DFT results

Crystal  Symmetry  Case  Functional  Remark  Result  expt.
SnGa₄Ba  P3m1, No. 156  (112̄0) face, thickness t = 9.5 Å  DFT (PBEsol)  -  mean distance to the nearest neighbour 2.816 Å; distance between the film's outermost nuclei 7.595 Å; shortest distance between two atoms 2.617 Å  -
normal spinel In₂MgO₄  -  neutral interstitial H (Hᵢ), supercell size: 28 atoms, reference: pure elements  PBE+D3(BJ)  doubtful: it includes the strain energy of another functional's geometry  formation energy 1.32 eV  -
ordered Sc₀.₂₅In₀.₇₅N  P4/mmm, No. 123  biaxially strained by -3% in the (001) plane  HSE03  -  theoretical widest gap near the Fermi level 1.137 eV; theoretical gap between filled and empty levels 1.137 eV  -
GaIn₂Sc₂Y₂N₇  Imm2, No. 44  -  DFT (r2SCAN)  doubtful: the cell and its end members may not have kept one structure  energy of mixing from Y2Sc2In3N7 and Y2Sc2Ga3N7 in the Imm2 structure 20.90 meV/atom  -
MgGeO₃  C2/m, No. 12  (001) face, thickness t = 11.5 Å  rigid-ion Morse (force field)  -  surface energy 1.36 J/m2  -
Ru₅Ta₂Ti₃  P2/m, No. 10  -  BLYP  -  density of states within about 0.4 eV of the Fermi level 1.081 states/eV per atom  -
Sb  -  (10-11) film, about 11 Å thick, with Bi for the outermost Sb  DFT (PBE)  doubtful: a label or description may not fit the structure that was computed  work function 4.01 eV  -
CuNi₃  I4/mmm, No. 139  (100) face, thickness t = 3.5 Å  DFT (PBE)  -  net magnetic moment 0.49 μB/atom  -
ordered Ba₀.₇₅Ca₀.₂₅H₂  Pm3̄m, No. 221  neutral missing Ba atom (v_Ba), 48-atom simulation cell  PBEsol+D3(BJ)  -  theoretical widest gap near the Fermi level 0.527 eV; theoretical gap between filled and empty levels 0.000 eV  -
cubic AlP  -  -  DFT (PBEsol)  -  theoretical band gap 1.49 eV  band gap 2.43 eV
ordered Cd₀.₅Zn₀.₅Te  P3m1, No. 156  (112̄0) face, thickness t = 9.0 Å  PET-OMAD-S (machine-learned potential)  -  surface energy 0.22 J/m2  -
Sc3TiN4  Pm-3m  -  DFT (PBE)  -  highest zone-centre vibration of the computed cell 554.3 cm⁻¹  -
ordered BiSbSe₁.₅Te₁.₅  C2/m, No. 12  (010) face, thickness t = 4.2 Å  DFT (LDA)  -  electron affinity 3.44 eV  -
FeCo  -  thin film exposing the (110) face, ~8 Å thick, outermost Fe replaced by Ti  DFT (PBE)  -  density of states within about 0.2 eV of the Fermi level 0.685 states/eV per atom; spin polarisation near the Fermi level -20.49 %; largest spin moment on one atom 2.738 μB  -
beta-InSe  P63/mmc  -  DFT (LDA)  -  theoretical band gap 0.18 eV  band gap 1.34 eV (single crystal, 17 K, optical absorption edge)
SnZrGeSi₃N₈  R3m, No. 160  -  DFT (PBEsol)  -  mean electron effective mass 0.23 m_e  -
Cu₆Sr₂P₅  I4/mmm, No. 139  (101) face, thickness t = 8.1 Å  r2SCAN+D4+SOC  -  work function 4.22 eV  -
CuAlSSe  Cm  Br substituting for Se, under -2.25% of biaxial strain in the (11-20) plane (on the ordered crystal's own axes), 1 in 9  DFT (PBE)  -  theoretical gap between filled and empty levels 0.000 eV  -
YP  Fm3̄m, No. 225  (001) face, thickness t = 16.8 Å  DFT (PBEsol)  -  surface energy 0.85 J/m2  -
PbGe₃  P3m1, No. 156  -  DFT (PBEsol)  -  lattice constant a 4.218 Å; lattice constant c 14.02 Å; density 6.535 g/cm³; mean distance to the nearest neighbour 2.552 Å; shortest distance between two atoms 2.461 Å  -
Ni2AuAg  C2/m  (010) surface, 5.5 Å film  DFT (LDA)  doubtful: it includes the strain energy of another functional's geometry  surface energy 1.95 J/m2  -
Cr2TaNbO8  Imm2  -  DFT (PBEsol)  -  formation energy -2.48 eV/atom  -
HfPbLi₂Se₄  Pmm2, No. 25  Bi replacing Pb (Bi_Pb), site fraction 1/4  DFT (PBEsol)  -  lattice constant a 3.885 Å; lattice constant b 5.443 Å; lattice constant c 8.575 Å; mean distance from the doped site to its 4 nearest neighbours 2.792 Å; change in volume per atom -0.968 %  -
MnCuSrAs₂  I4̄m2, No. 119  -  DFT (PBEsol)  -  lattice constant a 4.030 Å; lattice constant c 11.87 Å; density 6.129 g/cm³; mean distance to the nearest neighbour 2.608 Å; shortest distance between two atoms 2.445 Å  -
Al₄BSb₅  Imm2, No. 44  (100) face, thickness t = 6.3 Å  DFT (PBE)  -  work function 4.82 eV  -
Ga2AlAs2P  I-4m2  neutral As-on-Al antisite, 30-atom cell  DFT (PBE)  -  mean outward shift of the defect site's first shell of neighbours 0.139 Å; largest shift of a host atom 0.139 Å  -
Au  Fm-3m  (001) surface, 14.6 Å film  PBE+D3(BJ)  -  theoretical band gap 0.00 eV  bulk Au (Fm-3m): band gap 0 eV (a metal, no gap)
CuAg₂Co  Ama2, No. 40  (100) face, thickness t = 8.6 Å  DFT (PBEsol)  -  theoretical band gap 0.00 eV  -
ordered Pb₂Hf₀.₅Zr₀.₅SnO₆  Amm2, No. 38  -  DFT (PBE)  doubtful: it includes the strain energy of another functional's geometry  formation energy -1.92 eV/atom  -
ordered Hf₀.₅Zr₀.₅O₂  Pc, No. 7  (010) face, thickness t = 15.1 Å  DFT (PBEsol)  -  electron affinity 3.61 eV  -
GeBi₂Te₄  -  neutral missing Te atom (v_Te) (next to 3 Bi and 3 Ge) in a sheet, with +3% equibiaxial in-plane strain applied to a 28-atom cell  DFT (PBE)  doubtful  ionization energy 4.61 eV  -
A-Gd₂O₃  -  (0001) face, thickness t = 17.5 Å  DFT (PBEsol)  -  mean distance to the nearest neighbour 2.300 Å; distance between the film's outermost nuclei 15.85 Å; shortest distance between two atoms 2.229 Å  -